{"formula": "MnFeNi", "sg": "I4mm", "case": "+0.75% biaxial strain in the (001) plane", "xc": "GGA-PBEsol", "remark": "doubtful: the cells may be in different spin or electronic states, so their differences needn't come from the stated change", "net moment [μB/atom]": 0.2}
{"formula": "Ti2Co12P7", "sg": "P-6", "xc": "GGA-PBEsol", "net moment [μB/atom]": 0.2}
{"formula": "PtNi3", "sg": "P2/m", "case": "at 12 GPa", "xc": "revTPSS", "net moment [μB/atom]": 0.5, "lab value": "Ni0.75Pt0.25 (alloy) at ambient pressure: saturation moment per atom 0.44 μB"}
{"formula": "CuAl2-type CrSb2", "case": "spins ferromagnetic", "xc": "LDA", "net moment [μB/atom]": 0.7, "lab value": "CrSb2 (I4/mcm): saturation moment per atom 0.4 μB (saturation moment)"}
{"formula": "HfMn6Sn6", "sg": "P6/mmm", "xc": "GGA-PBEsol", "net moment [μB/atom]": 1.0}
{"formula": "Ag2CoMn3O8", "sg": "R3m", "xc": "PBE+U", "net moment [μB/atom]": 0.0}
{"formula": "PdFe2", "sg": "Immm", "xc": "GGA-PBE", "net moment [μB/atom]": 2.0}
{"formula": "MnNiF4", "sg": "Cmmm", "xc": "PBE+U", "net moment [μB/atom]": 0.5}